Simulation summary

We ran BLYP on AlB2-type MgB2 (space group P6/mmm) and found that its DOS within ~0.2 eV of EF is 0.238 states/eV per atom and its average Fermi velocity is 7.960 10⁵ m/s.
We ran LAK on an ultrathin sheet of silicon phosphide (-1% biaxial strain in its plane) and found that its calculated energy gap is 2.39 eV.
When ReO3-type tungstic oxide (+1% biaxial strain in the (001) plane) is calculated with GW (G₀W₀@PBEsol), the calculated energy gap is 0.95 eV. As measured, unstrained WO3 (phase not stated) has a band gap of 2.7 eV (indirect, approximate).
When tetragonal Ba2 Cd1 H8 Sn1 (space group P4mm, No. 99) (-1% biaxial strain in the (001) plane) is calculated with PBE+D3(BJ), the unit cell dimension a is 4.101 Å, the unit-cell parameter c is 10.26 Å, the theoretical density is 4.944 g/cm³, the avg. NN distance rNN is 2.194 Å, the minimum first-shell coordination distance d_min of Ba is 2.546 Å and the longest center-to-vertex distance in the Ba coordination polyhedron is 2.981 Å.
When Sn4GeSi7 (space group Cm) is calculated with PET-OMat-S (machine-learned potential), the elastic Debye temperature θD is 327.1 K.
We ran DFT (PBEsol) on TiO2 (space group P6222) and found that its V/N is 19.7 Å3/atom. In experiments on TiO2 (P42/mnm), the volume is 10.39 Å³/atom (diffraction).
We ran DFT (PBEsol) on Ca2HfZrO6 (space group Fm-3m) and found that its unit cell dimension a is 8.174 Å, its theoretical density is 5.423 g/cm³ and its avg. NN distance rNN is 2.212 Å.
When monoclinic Br3 Cl3 Cs2 Ge2 (space group Cm, No. 8) is calculated with DFT (PBEsol), the min. optical phonon freq. at Γ (imag. as negative) is 27.57 cm⁻¹.
When MgCu2-type ZrFe2 is calculated with SevenNet-0 (machine-learned potential), the K0 is 147 GPa. As measured, it has a bulk modulus of 129 GPa (polycrystal, sound velocities).
When orthorhombic Ba3 O9 Ti2 Zr1 (space group Amm2, No. 38) is calculated with DFT-LDA, the electron effective mass is 0.66 m0.
We ran HSE06@PBE on an ultrathin sheet of Ca1 Cl4 Zn1 and found that its calculated energy gap is 5.53 eV.
We ran rev-vdW-DF2 on trigonal Mo2 S1 Se2 Te1 (space group P3m1, No. 156) and found that its E_form is -0.63 eV/atom.